First-principles data

formula  symmetry  method  V/N [Å³/atom]  measured
Sn<sub>2</sub>Ta<sub>2</sub>O<sub>9</sub>  C2/c  DFT (r2SCAN)  12.0  -
Cs<sub>2</sub>Nd<sub>2</sub>(SeO<sub>3</sub>)(TeO<sub>3</sub>)I<sub>4</sub>  P2<sub>1</sub>/m  hybrid DFT (HSE06)  32.4  -
SnSe<sub>2</sub>  R-3m  r²SCAN+rVV10  26.8  SnSe2 (P-3m1): volume 25.74 Å³/atom (diffraction)
CoFe<sub>2</sub>S<sub>3</sub>  Pmmn  DFT (r2SCAN)  19.0  -
CaNb<sub>2</sub>O<sub>6</sub>  C2/m  r²SCAN+U  13.8  CaNb2O6 (Pbcn): volume 12.41 Å³/atom (diffraction)
YAu<sub>8</sub>Sc<sub>7</sub>S<sub>16</sub>  R-3m  r²SCANh  23.2  -
Al<sub>2</sub>B  P-3m1  DFT (LDA)  12.4  -
Ru<sub>3</sub>Pt<sub>3</sub>Ga<sub>10</sub>  P-4n2  DFT (r2SCAN)  15.3  -
Ni<sub>3</sub>MnO<sub>6</sub>  R3  r²SCAN+U  9.3  -
La<sub>6</sub>YCd  P4mm  DFT (r2SCAN)  35.6  -
SnGe<sub>2</sub>Te<sub>4</sub>  R-3m  rev-vdW-DF2  29.1  -
Co<sub>3</sub>Si<sub>4</sub>O<sub>10</sub>Cl<sub>2</sub>  P-1  r²SCAN+U+rVV10  12.1  -